Calculations on Ba2AgAu4Sb3 (P-4m2) with PET-MAD-S 1.6 (machine-learned potential) yield an energy of formation of -0.6 eV per atom.
Calculations on HgMg<sub>3</sub>O<sub>4</sub> (Imm2) with DFT-PBEsol (remark: without LO-TO splitting) yield a top optical phonon of 582 cm⁻¹.
Calculations on CuGeAsSe (R3m) with TM yield a density of states within about 0.2 eV of the Fermi level of 0.148 states/eV per atom.
Calculations on YSH (P63/mmc) (-1% biaxial strain in the (11-20) plane) with SCAN+rVV10 yield an energy relative to the unstrained cell of 2.602 meV/atom and a mean in-plane stress, positive in tension of -2.290 GPa.
With DFT-r2SCAN, we obtain for corundum divanadium trioxide (remark: doubtful: the cell's symmetry or starting geometry may have kept it from a lower structure) a lowest optical phonon at the zone centre (negative if imaginary) of 163.4 cm⁻¹.
With DFT-PBEsol, we obtain for CuLi<sub>3</sub>Ni<sub>8</sub> (P-3m1) a Poisson's ratio (Hill average) of 0.300, a longitudinal speed of sound in a polycrystal of 5.598 km/s, a transverse speed of sound in a polycrystal of 2.990 km/s and an elastic Debye temperature of 451.9 K.
Calculations on TiAl2Si2 (P-3m1) (on the lattice of ScAl2Si2) with DFT (LDA) yield a density of states within about 0.2 eV of the Fermi level of 0.464 states/eV per atom.
With DFT-r2SCAN, we obtain for NbRbSe<sub>3</sub> (Cmc2<sub>1</sub>) a longest distance from Se to its first shell of neighbours of 2.903 Å.
With DFT-PBEsol, we obtain for InAgTe<sub>2</sub>O<sub>8</sub> (C2/m) a lowest optical phonon at the zone centre (negative if imaginary) of 55.75 cm⁻¹.
With DFT-PBEsol, we obtain for PdRuP (F-43m) a density of states within about 0.2 eV of the Fermi level of 0.389 states/eV per atom, a mean Fermi velocity of 7.259 10⁵ m/s, a shear modulus (Hill average) of 92.03 GPa, a Young's modulus (Hill average) of 244.4 GPa, an elastic constant C11 of 466.2 GPa and an elastic constant C12 of 122.2 GPa.
Calculations on LiAlGe (F-43m) with DFT-r2SCAN yield a volume of 18 Å³ per atom. In experiments on it, the volume is 17.81 Å³/atom (293 K, diffraction).
With r2SCAN+SOC, we obtain for InB<sub>3</sub>N<sub>4</sub> (Pm) (remark: doubtful: it includes the strain energy of another functional's geometry) an energy of formation of -0.6 eV per atom.
Calculations on CuInSiGeO6 (R3) with DFT-PBEsol yield an elastic constant C33 of 273.9 GPa, an elastic constant C44 of 88.47 GPa, a highest zone-centre vibration of the computed cell of 720.2 cm⁻¹, an energy of mixing from CuInGe2O6 and CuInSi2O6 in the R3 structure of 5.762 meV/atom, a Poisson's ratio (Hill average) of 0.269 and a longitudinal speed of sound in a polycrystal of 7.013 km/s.
With DFT-PBEsol, we obtain for Hg<sub>3</sub>SSe<sub>2</sub> (P3m1) (uniaxially strained by -2.4% along [11-20]) (remark: without LO-TO splitting) a top optical phonon of 268 cm⁻¹.
Calculations on GeSi<sub>5</sub> (I-4m2) (at p = 3 GPa) with DFT-r2SCAN yield a theoretical band gap of 0.7 eV.
Calculations on BiGa<sub>2</sub>Cs<sub>2</sub>AsO (Cm) with DFT-r2SCAN (remark: doubtful) yield a hole mass (harmonic mean over directions) of 0.328 m_e.
Calculations on MnP2 (P6/mmm) with PET-OMat-S (machine-learned potential) (remark: not the ground state; doubtful: it relaxed to a cell whose proportions differ from the given one's by over 8%) yield an energy of formation of 0.3 eV per atom.
With DFT-PBEsol, we obtain for GaSiCN (P3m1) (with the lattice vectors of AlSiCN) a static permittivity of 10.
With DFT-PBEsol, we obtain for PbRh<sub>5</sub>CoMo (Pmmm) (with the lattice vectors of MoCoRh<sub>5</sub>Ga) a density of states within about 0.2 eV of the Fermi level of 0.696 states/eV per atom.
Calculations on Ag2O (Pnma) with DFT-PBEsol yield a theoretical band gap of 0.0 eV. In experiments on Ag2O (Pn-3m), the band gap is 1.2 eV.
Calculations on YCuGa5 (P4/mmm) with r2SCAN+rVV10+SOC yield a density of states within about 0.2 eV of the Fermi level of 0.350 states/eV per atom.
With DFT-r2SCAN, we obtain for MgTaRu2 (Fm-3m) a lowest optical phonon at the zone centre (negative if imaginary) of 152.5 cm⁻¹.
Calculations on B1 tantalum(IV) carbide (+1.6% (110) biaxial strain) with N12 yield a volume of 11 Å³ per atom. Measurements on unstrained TaC (Fm-3m) find a volume of 11.04 Å³/atom (diffraction).
With DFT-PBEsol, we obtain for germanium(IV) oxide (GeO<sub>2</sub>) (P2<sub>1</sub>/c) (with the lattice vectors of TiO<sub>2</sub>) (remark: without LO-TO splitting) a top optical phonon of 811 cm⁻¹. Measurements on unstrained GeO2 (rutile-type, P42/mnm) find a highest zone-centre phonon of 873 cm⁻¹ (300 K, micro-Raman spectroscopy).